half-Heusler YPdBi by vdW-DF2 → energy of formation -0.87 eV per atom
YScNb2O8 [P1], -1% uniaxial strain along [010] by MACE-MPA-0 (machine-learned potential) → volume 11.9 Å³ per atom
Al1 Ga5 N6 [R3] by r2SCAN meta-GGA → lattice constant a 5.497 Å, lattice constant c 15.48 Å, density 5.651 g/cm³, mean distance to the nearest neighbour 1.923 Å, shortest distance from Al to its first shell of neighbours 1.890 Å, longest distance from Al to its first shell of neighbours 1.901 Å
Al1 Ta1 Ti2 W4 [P4/mmm] by SCAN → density of states within about 0.2 eV of the Fermi level 1.103 states/eV per atom
Hf1 N2 Ta1 [P6̄m2], at 2 GPa by DFT (PBEsol) → volume 10.8 Å³ per atom
half-Heusler ZrPdSn by r2SCAN meta-GGA → volume 21.5 Å³ per atom [measured: volume = 21.05 Å³/atom (diffraction)]
Ba1 O6 Pb1 Zr2 [Cmcm] by r2SCAN meta-GGA → hole mass (harmonic mean over directions) 0.786 m_e
SrAgSeCl [P4/nmm] by DFT (PBE) → elastic Debye temperature 198.0 K
orthorhombic GeTe by DFT-LDA → bulk modulus 47 GPa [measured: GeTe (R3m): bulk modulus = 36.7 GPa (resonant ultrasound spectroscopy at room temperature)]
L12 Fe3Pt [Pm-3m] by PET-OMat-S (machine-learned potential) → longitudinal speed of sound in a polycrystal 4.005 km/s, transverse speed of sound in a polycrystal 1.834 km/s, elastic Debye temperature 261.3 K
ordered Cd₀.₅Zn₀.₅S [R3m] by DFT (PBEsol) → energy relative to the P-6m2 structure -164.1 meV/atom
Se2 Si1 [P3₁21] by DFT (PBEsol) → volume 24.7 Å³ per atom [measured: Se2 Si1 (Ibam): volume = 28.28 Å³/atom (diffraction)]